Simulation summary

Mn2 Nb1 O6 V1 [R3, no. 146] was studied in DFT (PBE) (remark: not the ground state), where its electronic density of states near the Fermi level (within about 0.2 eV) equals 0.453 states/eV per atom, its spin polarization ratio near the Fermi energy equals 99.18 % and its maximum site-projected spin moment equals 4.727 Bohr magnetons. Within DFT (PBE), fcc Ir [Fm-3m] is found to have an elastic constant C44 of 257.4 GPa. Measurements on it find a C44 of 270 GPa (0 K). A nanosheet of Pb2 S1 Se1 (in-plane εxx = εyy = +0.5%) was studied in HSE06@PBE, where its CBM depth below vacuum equals 2.81 eV. SrAg2As2 [I4/mmm] was studied in DFT (PBEsol), where its electronic density of states near the Fermi level (within about 0.2 eV) equals 0.379 states/eV per atom. Within DFT (PBEsol), Hg6 S5 Se1 [P3m1, no. 156] is found to have a V/N of 26.1 Å³/atom. Within r2SCAN meta-GGA, Fe1 Na1 O2 [C2/m, no. 12] ((100) biaxial strain, ε = +1.6%) is found to have a calculated energy band gap of 1.10 eV. Within r2SCAN meta-GGA, Ga1 In3 Te4 [I422, no. 97] (pressurized to 0.5 GPa) is found to have an a of 8.398 Å, a c-axis lattice parameter of 7.156 Å, a density of 6.083 g/cm^3, a mean distance to the closest neighbouring atom of 3.008 Å, a minimum first-shell distance around Ga of 3.554 Å and a maximum distance from Ga to its first-shell neighbors of 3.578 Å. Within DFT (PBE), C1 Hf2 N2 Zr1 [P-3m1, no. 164] (+3% [0001] uniaxial strain) is found to have a calculated energy band gap of 0.00 eV. Ag5 Co3 Ru2 [P-6m2, no. 187] was studied in SevenNet-0 (machine-learned potential), where its V/N equals 15.2 Å³/atom. Within MACE-MPA-0 (machine-learned potential), rutile HfO2 [P4_2/mnm, no. 136] (+3.6% biaxial strain parallel to (001), zero out-of-plane strain) is found to have a strain energy of 41.21 meV atom⁻¹ and a half-trace of the in-plane stress tensor (compression negative) of 13.16 GPa. Within DFT (PBE), TiGeO4 [P-4m2] is found to have a calculated energy band gap of 1.92 eV. Within DFT (PBEsol), GaIn2BN4 [P3m1] is found to have a me* of 0.10 m0. Be3MgO4 [I-42m] was studied in r2SCAN+rVV10, where its E_form equals -2.89 eV atom⁻¹. Ag2 Br1 Cl2 Li1 [P3m1, no. 156] ((0001) biaxial strain, ε = +1.5%) was studied in DFT (PBEsol), where its V/N equals 20.3 Å³/atom. A nanosheet of Ga2 Se1 Te1 (in-plane εxx = εyy = -0.5%) was studied in PET-OMat-S (machine-learned potential), where its strain energy equals 0.416 meV atom⁻¹ and its mean in-plane stress (σxx + σyy)/2 (negative in compression) equals -0.391 N/m. Within DFT (PBEsol), rock-salt SrS [Fm-3m, no. 225] is found to have a calculated energy band gap of 2.40 eV. When it is measured, the band gap is 4.1 eV. Cs2PbO3 [Cmc21] (at 1 GPa) was studied in DFT (PBEsol), where its lowest Γ-point phonon frequency excluding acoustic modes (imaginary reported as negative) equals 43.67 1/cm, its mean high-frequency relative permittivity equals 4.113 and its static refractive index n(0) averaged over directions equals 2.028. Within Stillinger-Weber (force field), Hg1 Te4 Zn3 [P3m1, no. 156] (remark: without LO-TO splitting) is found to have a maximum zone-center phonon frequency (no LO-TO splitting) of 274 1/cm. Al2 Ga1 Lu1 O6 [R3, no. 146] ((10-10) biaxial strain, ε = +2.4%) was studied in DFT (PBE), where its c-axis lattice parameter equals 14.12 Å, its density equals 6.227 g/cm^3, its mean distance to the closest neighbouring atom equals 1.932 Å, its minimum first-shell distance around Al equals 1.871 Å, its maximum distance from Al to its first-shell neighbors equals 2.083 Å and its strain along the (10-10) plane normal equals -1.662 %. Al2 As1 P1 [R3m, no. 160] was studied in PET-OMat-S (machine-learned potential), where its VRH shear modulus G equals 42.63 GPa, its Young's modulus (Voigt–Reuss–Hill average) equals 107.2 GPa, its elastic constant C11 equals 138.2 GPa, its elastic constant C12 equals 45.38 GPa, its elastic constant C13 equals 37.18 GPa and its elastic constant C33 equals 147.5 GPa. Cd1 S2 Zn1 [P-4m2, no. 115] (-4.5% biaxial strain parallel to (001), zero out-of-plane strain) was studied in DFT (PBE) (remark: without LO-TO splitting), where its maximum zone-center phonon frequency (no LO-TO splitting) equals 334 1/cm. Within PET-OMAD-S (machine-learned potential), Zr2WMoN4 [Cm] (-1% biaxial strain in the (001) plane) is found to have a strain energy of 4.011 meV atom⁻¹ and a half-trace of the in-plane stress tensor (compression negative) of -5.870 GPa. ZrHfO4 [P-4m2] was studied in DFT (PBE) (remark: without LO-TO splitting), where its maximum zone-center phonon frequency (no LO-TO splitting) equals 637 1/cm. Within revPBE, C1 Hf1 P3 Ti3 [R3m, no. 160] (-1.5% [0001] uniaxial strain) is found to have an electronic density of states near the Fermi level (within about 0.2 eV) of 0.501 states/eV per atom, a strain energy of 1.831 meV atom⁻¹ and an applied uniaxial stress (σ > 0 for tension) of -2.531 GPa.